First-principles data

orthorhombic PbNi2O3 (Cmmm), under 6 GPa; PBEsol (remark: doubtful); volume 12.5 Å³/atom
gamma-Ca2SiO4 (Pnma), -4.5% biaxial strain in the (001) plane, other dimensions held; PBEsol; hole mass (harmonic mean over directions) 3.013 m_e; energy relative to the unstrained cell 42.38 meV/atom; mean in-plane stress, positive in tension -11.80 GPa
hexagonal ZrMoS4 (P-6m2); PW91 (remark: doubtful); density of states within about 0.2 eV of the Fermi level 0.165 states/eV per atom
monoclinic Li2CdSiO4 (C2/m), (001) plane strained biaxially by +2.4%, remaining dimensions unchanged; PET-OMAD-S (machine-learned potential); energy relative to the unstrained cell 8.141 meV/atom; mean in-plane stress, positive in tension 5.271 GPa
monoclinic PtPdNi2Ge4 (Pm); TPSS (remark: doubtful: the average over energy may be far from the value at the Fermi level itself, and can even change the other way); density of states within about 0.2 eV of the Fermi level 0.300 states/eV per atom
MgZnO2 (Cm), +2% biaxial strain in the (100) plane; HSE06+D3(BJ)-ATM; computed smallest direct gap 3.675 eV; vs lab value: MgZnO2 (alloy, P63mc): band gap 4.5 eV (film)
ScInN2 (P4/mmm); LAK; mean electron effective mass 0.15 m_e
hexagonal GaTe (P63/mmc); LDA; volume 28.7 Å³/atom; vs lab value: GaTe (C2/m): volume 29.94 Å³/atom (diffraction)
tetragonal Sr2HfZrO6 (P4/m); PBEsol; mean electron effective mass 0.50 m_e
orthorhombic CuAlAsBr (I212121), +0.8% biaxial strain parallel to (001); PBE; lattice constant a 5.955 Å; lattice constant b 6.157 Å; lattice constant c 11.36 Å; density 3.914 g/cm³; mean distance to the nearest neighbour 2.395 Å; shortest distance from Al to its first shell of neighbours 2.416 Å
monoclinic TiSi2O6 (C2); PBEsol (remark: without LO-TO splitting); highest zone-center phonon frequency 1093 cm-1
ZrSnSe2Te2, sheet; LDA (remark: doubtful); work function 5.20 eV